First-principles data

According to r2SCAN+D3(BJ), AlB6N7 (space group Fmm2) (at 1 GPa) has a volume of 9.1 Å³/atom.
According to revTPSS, WRu$_{4}$Ir (space group #38) has a density of states within about 0.2 eV of the Fermi level of 0.815 states/eV per atom.
At the PBE level, TaNb$_{5}$C$_{6}$ (space group #174) (lattice parameters set to TaNb$_{5}$N$_{6}$ values) shows a density of states within about 0.4 eV of the Fermi level of 0.572 states/eV per atom.
At the PBEsol level, Sn$_{2}$Mg$_{3}$As$_{2}$O$_{2}$ (space group #139) shows a theoretical band gap of 0.00 eV.
According to GW (G0W0@PBE), RbBr (space group #194) has a theoretical smallest direct gap of 6.704 eV. Experiment gives RbBr (rocksalt, Fm-3m) a band gap of 7.4 eV.
At the BLYP level, wurtzite ZnTe (space group #186) shows a theoretical band gap of 0.72 eV. In experiments on ZnTe (P63mc), the band gap is 2.3 eV (nanostructure, micro-photoluminescence of single nanowires at room temperature).
According to PBEsol, PbGeI$_{4}$ (space group #12) has an electron effective mass of 0.44 m_e.
At the SevenNet-0 (machine-learned potential) level, BaSnRu$_{2}$O$_{6}$ (space group #44) shows a bulk modulus of 111 GPa.
At the LDA level, Ge$_{2}$Al$_{2}$Te$_{5}$ (space group #164) (at a pressure of 1 GPa) shows a theoretical band gap of 0.00 eV.
At the r²SCAN level, InAuS$_{3}$ (space group #15) (-2.4% biaxial strain parallel to (100)) shows a theoretical band gap of 0.68 eV.
At the PW91 level, Ti$_{2}$PtAl$_{5}$ (space group #3) (lattice parameters set to Ti$_{2}$NiAl$_{5}$ values) shows a density of states within about 0.2 eV of the Fermi level of 0.560 states/eV per atom.
According to PBE, GeSiCSn (space group #8) (+3% biaxial strain parallel to (001)) has a volume of 19.5 Å³/atom.
According to r²SCAN, Ge$_{2}$Bi$_{2}$Te$_{5}$ (space group #8) (+1.5% [100] uniaxial strain) has a theoretical band gap of 0.30 eV.
According to GFN1-xTB (tight binding), SiGe$_{7}$ (space group #38) (under +3.6% shear between [100] and [010]) has an energy relative to the unstrained cell of 2.712 meV/atom and a shear stress of 0.998 GPa.
At the GW (G0W0@PBE) level, NaCl-type LiH (-2.4% biaxial strain parallel to (111)) shows a theoretical smallest direct gap of 4.779 eV.
According to MACE-MPA-0 (machine-learned potential), SnSeTe (space group #164) (remark: doubtful: it includes the strain energy of another functional's geometry) has a formation energy of -0.13 eV/atom.
At the rSCAN level, In$_{2}$BP$_{2}$As (space group #156) shows a theoretical band gap of 0.00 eV.
At the r²SCAN level, 1T-TiSe$_{2}$ (+1% biaxial strain parallel to (0001)) shows a theoretical band gap of 0.00 eV. As measured, unstrained TiSe2 (P-3m1) has a band gap of 0.07 eV.
At the PET-OMat-S (machine-learned potential) level, NbWAl$_{10}$ (space group #148) shows a volume of 15.9 Å³/atom.
According to PET-OMat-S (machine-learned potential), Ga$_{5}$NP$_{3}$As (space group #44) has a lowest optical phonon at the zone centre (negative if imaginary) of 65.45 cm⁻¹.
According to PET-OMAD-S (machine-learned potential), HfAlC2 (space group P4/mmm) has a shear modulus (Hill average) of 109.4 GPa, a Young's modulus (Hill average) of 280.1 GPa, an elastic constant C11 of 402.1 GPa, an elastic constant C12 of 140.6 GPa, an elastic constant C13 of 111.1 GPa and an elastic constant C33 of 384.8 GPa.
According to PBEsol, a sheet of WMoTe4 (+2% biaxial strain in its plane) has an ionization potential of 4.93 eV.
At the SevenNet-l3i5 (machine-learned potential) level, SiGe (space group #166) (-1% biaxial strain parallel to (0001)) (remark: without LO-TO splitting) shows a highest zone-center phonon of 461 cm-1. Measurements on Si0.5Ge0.5 (diamond-type random alloy, Fd-3m) find a highest zone-centre phonon of 490 cm⁻¹ (film, 300 K, Raman scattering).
According to PBE+D3(BJ), SnSSe (space group #44) has a density of 5.549 g/cm³, a mean distance to the nearest neighbour of 2.691 Å, a lattice constant a of 3.720 Å, a lattice constant b of 23.00 Å, a lattice constant c of 6.428 Å and a mean distance from the Sn site to its 6 nearest neighbours of 2.723 Å.
According to PBE+D3(BJ), ScAlO$_{3}$ (space group #160) has a static dielectric constant of 26.5.
At the PBE+D3(BJ) level, Sb$_{2}$Se$_{3}$ (space group #62) (+0.75% biaxial strain parallel to (100)) shows a hole mass (harmonic mean over directions) of 0.429 m_e, an energy relative to the unstrained cell of 0.717 meV/atom and a mean in-plane stress, positive in tension of 0.603 GPa.
At the r2SCAN+D4 level, Te (space group Pm-3m) (started as C2/m) shows a volume of 31.9 Å³/atom. Experiment gives Te (P3221) a volume of 33.77 Å³/atom (diffraction).
According to PET-MAD-S 1.6 (machine-learned potential), GaAlN$_{2}$ (space group #156) (+1% [1$\bar{1}$00] uniaxial strain) has a volume of 11.0 Å³/atom.
At the CHGNet 0.3.0 (machine-learned potential) level, antifluorite Mg2Sn (space group Fm-3m) (at 3 GPa) shows a volume of 24.9 Å³/atom. Measurements on Mg2Sn (Fm-3m) at ambient pressure find a volume of 25.80 Å³/atom (diffraction).
According to PBE+D3(BJ), tetragonal SnO (ε$_{biax}$ = +1.6% in the (001) plane, all other strains zero) has a lowest optical phonon at the zone centre (negative if imaginary) of 107.0 cm⁻¹.
According to PBEsol, NaZn4As3 (space group P4/mmm) has a volume of 20.2 Å³/atom. In the lab, NaZn4As3 (R-3m) shows a volume of 20.61 Å³/atom (200 K, diffraction).
At the PBE level, Cd$_{3}$HgZnTe$_{5}$ (space group #8) shows an electron effective mass of 0.05 m_e.